{"compound": "YSc2GaN4", "space_group": "C2/m", "method": "PET-MAD-S 1.6 (machine-learned potential)", "remark": "without LO-TO splitting", "highest-frequency Γ mode without LO–TO splitting [cm⁻¹]": 642}
{"compound": "SrZrN2", "space_group": "R-3m", "system": "-0.8% biaxial strain in the (0001) plane", "method": "LDA", "lowest Γ-point phonon frequency excluding acoustic modes (imaginary reported as negative) [cm⁻¹]": 114.5}
{"compound": "HoTb₂Ni₄Ge₄", "space_group": "Immm", "method": "PBE", "mean atomic volume [Å³ per atom]": 17}
{"compound": "A15 V₃Ge", "space_group": "Pm-3n", "method": "rSCAN", "near-Fermi-level density of states (DOS, window half-width ≈ 0.2 eV) [states/eV per atom]": 1.326}
{"compound": "LaZrC₄", "space_group": "C2/m", "method": "SevenNet-0 (machine-learned potential)", "remark": "doubtful: it relaxed to a cell whose proportions differ from the given one's by over 8%", "lowest Γ-point phonon frequency excluding acoustic modes (imaginary reported as negative) [cm⁻¹]": 88.00}
{"compound": "ordered Sn₀.₁Si₀.₄Ge₀.₅", "space_group": "I-4m2", "system": "biaxially strained by -3.6% in the (001) plane", "method": "HSE06", "calculated smallest direct gap [eV]": 0.941}
{"compound": "β-Ge₃N₄", "space_group": "P6₃/m", "system": "biaxially strained by +0.5% in the (0001) plane", "method": "PBE0@PBE", "calculated smallest direct gap [eV]": 4.058}
{"compound": "Ge2C3", "space_group": "R3m", "method": "GFN1-xTB (tight binding)", "near-Fermi-level density of states (DOS, window half-width ≈ 0.2 eV) [states/eV per atom]": 0.183}
{"compound": "Zn2SSe", "space_group": "P-4m2", "system": "+1.5% biaxial strain in the (100) plane", "method": "PET-MAD-S 1.6 (machine-learned potential)", "mean atomic volume [Å³ per atom]": 22}
{"compound": "Ga3AlP4", "space_group": "R3m", "system": "+2.4% biaxial strain in the (0001) plane", "method": "PBE", "m_h* (harmonic average over directions) [mₑ]": 0.238, "strain energy [meV/atom]": 12.71, "mean biaxial stress (tension positive) [GPa]": 4.003}
{"compound": "CoNi₃Ge₄", "space_group": "Pm", "system": "-3.6% biaxial (001) strain at constant perpendicular cell length", "method": "PET-OMat-S (machine-learned potential)", "strain energy [meV/atom]": 41.25, "mean biaxial stress (tension positive) [GPa]": -14.87}
{"compound": "Ba₂ZrTiO₆", "space_group": "P4/mmm", "system": "uniaxial strain ∥ [110]: +2%", "method": "PBE", "mean transverse normal strain [%]": -0.448}
{"compound": "Pb₂HfRuO₆", "space_group": "Fm-3m", "system": "uniaxial strain ∥ [110]: +0.75%", "method": "MACE-MPA-0 (machine-learned potential)", "mean atomic volume [Å³ per atom]": 14}
{"compound": "MnTe", "space_group": "Cmc2₁", "system": "uniaxial strain ∥ [010]: +1.5%", "method": "HSEsol", "highest spin moment of any atom [μB]": 4.394, "expt.": "unstrained MnTe (NiAs type, P63/mmc): ordered moment = 5 μB (for Mn)"}
{"compound": "CuZnTlSb₂", "space_group": "Pmmm", "method": "PET-MAD-S 1.6 (machine-learned potential)", "mean atomic volume [Å³ per atom]": 25}
{"compound": "Si₆C", "space_group": "R3m", "system": "uniaxial strain ∥ [11-20]: -2.25%", "method": "r2SCAN", "near-Fermi-level density of states (DOS, window half-width ≈ 0.4 eV) [states/eV per atom]": 0.090}
{"compound": "ZnO", "system": "uniaxial strain ∥ [1-100]: +1.6%", "method": "r²SCAN+D3(BJ)-ATM", "lowest Γ-point phonon frequency excluding acoustic modes (imaginary reported as negative) [cm⁻¹]": 91.26}
{"compound": "ZrTa₃Si₄", "space_group": "Pmm2", "method": "PET-OMAD-S (machine-learned potential)", "isotropic shear modulus μ (Hill approximation) [GPa]": 67.14, "VRH Young's modulus [GPa]": 177.2, "Hill-averaged Poisson ratio": 0.320, "isotropic aggregate V_P [km/s]": 5.146, "polycrystalline shear wave velocity [km/s]": 2.649, "θ_D from elastic constants [K]": 349.1}
{"compound": "ordered InSe₀.₇₅S₀.₂₅", "space_group": "P3m1", "method": "r2SCAN", "remark": "doubtful: it includes the strain energy of another functional's geometry", "formation enthalpy [eV/atom]": -0.7}
{"compound": "ordered Ba₀.₅Sr₀.₅O", "space_group": "R-3m", "method": "rigid-ion Morse (force field)", "remark": "without LO-TO splitting", "highest-frequency Γ mode without LO–TO splitting [cm⁻¹]": 437}
{"compound": "PbS2", "space_group": "I4/mcm", "system": "+1% biaxial strain in the (100) plane", "method": "SevenNet-l3i5 (machine-learned potential)", "mean atomic volume [Å³ per atom]": 24}
{"compound": "BeCd₂SSe₂", "space_group": "Imm2", "method": "PBE", "mean atomic volume [Å³ per atom]": 24}
{"compound": "Sn₂PbSi", "space_group": "Pmm2", "system": "biaxially strained by -0.75% in the (001) plane", "method": "PBE", "mean atomic volume [Å³ per atom]": 34}
{"compound": "KLiTa₂O₆", "space_group": "R32", "method": "SevenNet-l3i5 (machine-learned potential)", "formation enthalpy [eV/atom]": -2.6}
{"compound": "Sn₃GeSi₂N₈", "space_group": "Pm", "system": "biaxially strained by +1.5% in the (001) plane", "method": "PBE", "calculated energy gap [eV]": 1.1}
{"compound": "Y₂Ga₂AlN₅", "space_group": "R-3m", "method": "PBEsol", "m_h* (harmonic average over directions) [mₑ]": 0.460}
{"compound": "Cd₂Ta₂O₇", "space_group": "Fd-3m", "method": "MACE-MPA-0 (machine-learned potential)", "isotropic shear modulus μ (Hill approximation) [GPa]": 84.15, "VRH Young's modulus [GPa]": 215.6, "elastic modulus C11 [GPa]": 268.8, "elastic modulus C12 [GPa]": 112.0, "elastic modulus C44 [GPa]": 88.22, "Hill-averaged Poisson ratio": 0.281}
{"compound": "B20 RuGe", "space_group": "P213", "system": "at 2 GPa", "method": "r2SCAN", "calculated smallest direct gap [eV]": 0.305, "expt.": "RuGe (B20 cubic, P213) at ambient pressure: band gap = 0.15 eV (ceramic, electrical resistivity)"}
{"compound": "GeSi₁₄C", "space_group": "P3m1", "method": "GFN1-xTB (tight binding)", "near-Fermi-level density of states (DOS, window half-width ≈ 0.4 eV) [states/eV per atom]": 0.094}
{"compound": "TaO₂F", "space_group": "P4₂/mmc", "system": "at a pressure of 6 GPa", "method": "PBE", "remark": "doubtful", "m_e* [mₑ]": 0.55}
{"compound": "WZrRuN3", "space_group": "P-6", "system": "on the lattice of TaZrRuN3", "method": "PBE", "near-Fermi-level density of states (DOS, window half-width ≈ 0.2 eV) [states/eV per atom]": 0.734}
{"compound": "Sn3Bi2", "space_group": "Pn-3m", "system": "+4.5% uniaxial strain along [111], other dimensions held", "method": "MACE-MPA-0 (machine-learned potential)", "strain energy [meV/atom]": 7.018, "uniaxial tensile stress (negative in compression) [GPa]": 1.262}